DFT results

When CaGeSe₂ (space group Pm) is calculated with DFT-r2SCAN, the electron band mass is 0.28 mₑ. We ran DFT-PBEsol on Ta₂Pt₃ (space group I4/mmm) and found that its formation enthalpy is -0.6 eV/atom. When Ni₃PdC (space group Pm3̄m) is calculated with DFT (LDA), the mean density of states in a window of roughly ±0.2 eV centred on E_F is 1.201 states/eV per atom. We ran DFT-PBEsol on LaCu₂Zn₂ (space group I4/mmm) and found that its formation enthalpy is -0.2 eV/atom. We ran DD-RSH-CAM on CuGaC₄N₄ (space group P4̄3m) (+1.5% axial strain in the [111] direction) and found that its calculated band gap E_g is 7.4 eV. We ran DFT-r2SCAN on cubic antiperovskite Ca₃GeO (P = 2 GPa) and found that its a-axis length is 4.659 Å, its crystal density is 3.429 g/cc, its mean distance to the closest neighbouring atom is 2.523 Å, its shortest center-to-vertex distance in the O coordination polyhedron is 2.330 Å, its maximum distance from O to its first-shell neighbors is 2.330 Å and its ΔV/V is -2.858 %. As measured, Ca3GeO (Pm-3m) at ambient pressure has a = 4.728 Å (diffraction). When Pb2SnS2Te (space group P-3m1) (at 6 GPa) is calculated with CAM-B3LYP (remark: doubtful: the run may have ended in a false, metastable or unconverged electronic or spin state), the calculated min. direct gap is 0.351 eV. When Pb₂GeSSe₅ (space group P3m1) is calculated with rVV10, the mean density of states in a window of roughly ±0.2 eV centred on E_F is 0.657 states/eV per atom.